First-principles data

BaAg₂SnSe₄ [I222]
functional: MACE-MPA-0+D3(BJ) (machine-learned potential)
volume: 27.1 Å³/atom
lab value: volume 27.81 Å³/atom (298 K, diffraction)

rock-salt CdS [Fm3̄m], orthorhombic Pmmn starting cell
functional: LDA
volume: 19.2 Å³/atom
lab value: CdS (F-43m): volume 24.81 Å³/atom (diffraction)